Ac2MnO4 (space group P42/ncm); r2SCAN+U; formation energy from the elements -3.16 eV atom⁻¹
tetradymite-type Bi₂Te₂Se (space group R3̄m, #166), temperature: 300; r2SCAN+rVV10; lattice thermal conductivity along [001] at room temperature obtained by solving the BTE with r2SCAN force constants 0.71 W/mK; vs lab value: thermal conductivity = 0.013 W/(cm K), or 1.3 W/(m K) (300 K, lattice part, n-type)
tetragonal ZrNbN (space group P4/nmm, #129); r2SCAN; formation energy from the elements -1.26 eV atom⁻¹
rhombohedral Li₂SrZr₂N₄ (space group R3̄m, #166), temperature: 300, bands: hse06, carriers: electrons, doping: 19; phonons at Γ and the response to a field (r2SCAN); εs (AMSET input) 59.4; effective polar phonon energy 70 meV
K3Cu3P2 (space group R-3m); r2SCAN+rVV10; ρ 3.40 g/cm3; energy above the convex hull of competing phases -40 meV atom⁻¹; E_coh 3.18 eV atom⁻¹
orthorhombic Ga₂GeO₅ (space group Pnma, #62); r2SCAN; net magnetization 0.00 μB/atom
hexagonal CoRhAl₆ (space group P6̄m2, #187); r2SCAN; formation energy from the elements -0.52 eV atom⁻¹
Ir2Pt (space group P-3m1); Eliashberg theory (on r2SCAN's linear response, with PBEsol's spin-orbit correction); Sommerfeld coefficient γ (r2SCAN, SOC-corrected where applicable) 11.53 mJ/(mol K²); anisotropic Migdal–Eliashberg critical temperature Tc (r²SCAN, SOC-corrected where applicable) 1.2 K; electron-phonon coupling parameter λel-ph 0.49; superconducting critical temperature Tc from the isotropic Eliashberg equations 1.1 K; intrinsic London penetration depth from r²SCAN, with any correction for spin-orbit coupling 32 nm; coherence length ξ of the defect-free superconductor from r2SCAN, with any correction for spin-orbit interaction 456 nm
monoclinic ZnAs₂ (space group P2₁/c, #14), (100) surface plane; r2SCAN; surface formation energy 0.42 J/m^2
RaAu (space group Pnma), (102) surface; r2SCAN; work function Φ 2.42 eV
cubic Sr₄Zn₄Sn₁₈Ge (space group I4̄3m, #217); HSE06; computed Eg 0.13 eV
Sr2PdO3 (space group Pmma), no spin; r2SCAN; cell volume per atom 15.1 Å³ per atom; vs lab value: Sr2PdO3 (Immm): volume = 15.05 Å³/atom (diffraction)
tetragonal SrRu₂Rh₂B₄ (space group P4̄, #81); r2SCAN, with independent particles; k_film(365 nm) 2.57; index of refraction of the film at 365 nm 2.75
rhombohedral YInSe₂ (space group R3̄m, #166); r2SCAN+rVV10; ρ 5.36 g/cm3; energy above the convex hull of competing phases 33 meV atom⁻¹; E_coh 4.60 eV atom⁻¹
hexagonal RbHf₆O₂(CN₂)₃F₁₅ (space group P6̄m2, #187); r2SCANh; formation energy from the elements -2.93 eV atom⁻¹
trigonal SrPrIO₆ (space group P3̄1c, #163); r2SCAN0; cell volume per atom 15.5 Å³ per atom
monoclinic FeSeS (space group P2₁/c, #14); r2SCAN+rVV10; bulk modulus B0 144 GPa
triclinic ScAlRhTa₃O₆F₁₂ (space group P1̄, #2); r2SCAN+rVV10; net magnetization 0.00 μB/atom
tetragonal YZr₄N₄ (space group I4/m, #87); r2SCAN+rVV10; cell volume per atom 13.9 Å³ per atom
orthorhombic PdGe₄ (space group Ccce, #68), spin-restricted; r2SCAN; cell volume per atom 17.9 Å³ per atom
Ac2Sn2O7 (space group Fd-3m); r2SCAN, without spin-orbit coupling, over all directions; electron effective mass m* 0.31 m₀
K5MnZrTaO5F6 (space group P4/nmm), (111) surface; r2SCAN+U+rVV10; surface formation energy 0.85 J/m^2
zircon-type ScAsO₄; r2SCAN; modulus of rigidity 77 GPa; E-modulus 199 GPa
Ti3Mn2NiSb3 (space group Imm2); r2SCAN; modulus of rigidity 59 GPa; E-modulus 145 GPa